Calculated properties

Crystal, Symmetry, Case, Functional, Result, experiment
Sr4CaO5, "I4/m, #87", -, DFT-r2SCAN, "elastic tensor component C13 49.54 GPa; elastic tensor component C33 191.0 GPa; elastic tensor component C44 58.27 GPa; Poisson's ratio (Hill) 0.233; longitudinal sound velocity vl (polycrystalline) 6.208 km/s; speed of sound (shear waves, polycrystal) 3.664 km/s", -
HfS2, "Pca21, #29", -, DFT-HSE06, volume 19.5 Å3/atom, -
Ag2NiAl3, "P3m1, #156", -, MACE-MPA-0 (machine-learned potential), formation energy -0.07 eV per atom, -
CH4N2S, "P-421m, #113", -, HSE12s, average electron effective mass 1.62 m_0, -
TaS2, R3m, at 6 GPa, vdW-DF3-opt2, volume 17.5 Å3/atom, TaS2 (Fmm2) at ambient pressure: volume 35.06 Å³/atom (diffraction)
Cr5Ir, "P4/mmm, #123", "(001) biaxial strain, ε = -3%", PBEsol+DMFT, largest local d moment surviving at long times in the paramagnet 0.393 Bohr magnetons; max. d-shell μ_inst 2.006 Bohr magnetons; mass enhancement factor 1.276, -
Pt3CuNiAl3, I4mm, "+2% biaxial strain in the (100) plane, other dimensions held", DFT-r2SCAN, mean distance to the closest neighbouring atom 2.536 angstrom; shortest bond length from Ni to its first coordination sphere 2.543 angstrom; longest Ni–neighbour distance in the first coordination sphere 2.894 angstrom, -
Ni3Sn, Pmmn, -, DFT-PBEsol, volume 12.4 Å3/atom, Ni3Sn (Fm-3m): volume 13.37 Å³/atom (diffraction)
Sc2O2Se, Immm, -, MACE-MPA-0 (machine-learned potential), "VRH shear modulus G 40.41 GPa; polycrystalline Young's modulus (Hill) 105.5 GPa; Poisson's ratio (Hill) 0.305; longitudinal sound velocity vl (polycrystalline) 6.052 km/s; speed of sound (shear waves, polycrystal) 3.205 km/s; θD from the mean sound velocity 415.1 K", -
Mg2Be4Se3Te3, "P3m1, #156", -, SG4, θD from the mean sound velocity 280.6 K, -
GaAl3BAs5, R3m, -, DFT-HSE06, calculated min. direct gap 1.033 eV, -
In2GeS4, "I-4m2, #119", under 2 GPa, DFT-PBEsol, mean density of states in a window of roughly ±0.2 eV centred on EF 0.173 states/eV per atom, -